{"compound": "rhombohedral antimony", "method": "rMGGAC", "remark": "doubtful", "density of states within about 0.4 eV of the Fermi level [states/eV per atom]": 0.122}
{"compound": "orthorhombic Hf4ZrSnN8", "space_group": "Amm2, #38", "method": "PET-OMAD-S (machine-learned potential)", "volume [Å³/atom]": 11.9}
{"compound": "triclinic Sn5Ge3Si4", "space_group": "P1, #1", "system": "neutral vacancy on the silicon sublattice (V_Si) (next to 2 Ge, 1 Si and 1 Sn), 24 atoms per supercell, pure elements as reference", "method": "LAK", "remark": "doubtful", "formation energy [eV]": 1.34}
{"compound": "ZrTeS4", "system": "antimony incorporated on the tellurium sublattice (Sb_Te) in a sheet, 1-in-6 replacement", "method": "WC", "computed widest gap near the Fermi level [eV]": 0.918, "computed gap between filled and empty levels [eV]": 0.000}
{"compound": "rhombohedral SnSb2Te4", "space_group": "R-3m, #166", "system": "titanium incorporated on the antimony sublattice (Ti_Sb), 1-in-8 replacement", "method": "r2SCAN+rVV10", "net spin moment of the cell [μB]": 1, "largest spin moment on one atom [μB]": 1.020}
{"compound": "monoclinic RbAg2PS2Se2", "space_group": "C2, #5", "method": "TPSSh", "computed widest gap near the Fermi level [eV]": 1.744, "computed gap between filled and empty levels [eV]": 1.744}
{"compound": "orthorhombic CsIO3 (cesium iodate)", "space_group": "Pmn2_1, #31", "system": "nitrogen incorporated on the oxygen sublattice (N_O) (5-fold site), 1-in-18 replacement", "method": "AK13", "computed widest gap near the Fermi level [eV]": 2.139, "computed gap between filled and empty levels [eV]": 2.139, "experimental value": "undoped CsIO3 (R3m): band gap = 4.2 eV (powder)"}
{"compound": "rhombohedral Zr2AlN(11-20) surface", "space_group": "R-3m, #166", "system": "6.4 Å thick layer", "method": "optPBE-vdW", "remark": "doubtful: it includes the strain energy of another functional's geometry", "surface energy [J/m2]": 1.90}
{"compound": "monoclinic Sr2TaNb4CO8", "space_group": "C2, #5", "system": "well-separated dopants", "method": "HISS", "remark": "doubtful: it includes the strain energy of another functional's geometry", "interaction energy of the pair (negative for attraction) [eV]": 0.609}
{"compound": "La2GeS5", "space_group": "Pbam", "system": "neutral S interstitial, 32-atom cell, from the pure elements", "method": "HSE", "remark": "doubtful: it includes the strain energy of another functional's geometry", "formation energy [eV]": 1.21}
{"compound": "LuCu2O4", "space_group": "I41/a", "system": "Cd substituting for Cu, 1 in 8", "method": "GGA-PBEsol", "substitution energy [eV]": -0.11}
{"compound": "tetragonal CaZnIn5", "space_group": "P4/mmm, #123", "system": "lead incorporated on the indium sublattice (Pb_In) (12-fold site), 1-in-20 replacement", "method": "optB88-vdW", "density of states within about 0.4 eV of the Fermi level [states/eV per atom]": 0.419}